At the hybrid DFT (HSE06) level, Al5Cu (P-1) shows a calculated Eg of 0.00 eV.
At the r2SCAN0 level, PbTa2O6 (lead metatantalate) (P4/mmm) (+2.25% strain applied along the [001] axis) shows a calculated Eg of 4.15 eV.
At the hybrid DFT (HSE06) level, Pb3Mo2Sb (Fmm2) (at the lattice parameters of Mo2Sn3Sb) shows a calculated Eg of 0.00 eV.
According to hybrid DFT (HSE06), Ca3Sr2BaSi2Cl4 (C2) has a calculated Eg of 0.74 eV.
At the DFT-PBEsol level, BaLiOH (P4/nmm) shows a calculated Eg of 2.19 eV.
According to hybrid DFT (HSE06), Ga5FeHf (P4/mmm) has a calculated Eg of 0.00 eV.
According to mBJ, Na8Se3O (Pm-3m) has a calculated Eg of 3.90 eV.
According to HISS, Ni3Mo (Pm-3n) has a calculated Eg of 0.00 eV.
At the DSH level, MgZn3Te4 (Pm) shows a calculated Eg of 2.68 eV. Measurements on MgZn3Te4 (alloy, F-43m) find a band gap of 2.4 eV (UV-vis-NIR transmittance).
According to evGW@r2SCAN, MgCN2 (magnesium carbodiimide) (R-3m) ((0001) in-plane biaxial strain of -1%) has a calculated Eg of 7.10 eV.
At the mBJ level, CsPbGaCl6 (P312) (on the lattice of CsPbInCl6) shows a calculated Eg of 4.94 eV.
According to SCAN+rVV10, Au2ZnCl4 (I-42m) has a calculated Eg of 1.04 eV.
According to HSE06@PBE, Na3As-type trilithium phosphide (external pressure of 6 GPa) has a calculated Eg of 1.13 eV.
According to DD-r2SCANH, Al6P5As (C222) (+0.8% strain applied along the [010] axis) has a calculated Eg of 2.34 eV.
At the DFT (r2SCAN) level, AlInN2 (P-4m2) shows a calculated Eg of 1.56 eV. When Al0.5In0.5N (alloy, wurtzite, P63mc) is measured, the optical gap is 2.56 eV (film, sputtered on sapphire, degenerate n-type 10^20-10^21 cm-3, Burstein-Moss shifted).
According to DFT-PBEsol, Nb3Pd (P4/mmm) has a calculated Eg of 0.00 eV.
According to DFT-PBEsol, InLi2RbBr5Cl (P1) has a calculated Eg of 2.96 eV.
At the HSE03 level, Rh (P63/mmc) (-1% biaxial strain in the (0001) plane) shows a calculated Eg of 0.00 eV. As measured, unstrained Rh (Fm-3m) has a band gap of 0 eV (a metal, no gap).
According to DFT-PBEsol, AgSr2As (R-3m) has a calculated Eg of 0.32 eV.
According to hybrid DFT (HSE06), ordered Ga0.4Al0.6As (I-4m2) has a calculated Eg of 2.04 eV.
At the hybrid DFT (HSE06) level, TaZnN2 (P4/mmm) shows a calculated Eg of 0.00 eV.
According to DD-r2SCANH, RbTaSBr4 (C2) has a calculated Eg of 3.96 eV.
According to rev-vdW-DF2, Pt2AgAu (P2/m) (+2% biaxial strain in the (001) plane) has a calculated Eg of 0.00 eV.
At the TASK level, Hf3N4 (trihafnium tetranitride) (R-3m) shows a calculated Eg of 1.89 eV. As measured, Hf3N4 (I-43d) has a band gap of 1.8 eV (at an unstated temperature, by x-ray absorption and emission).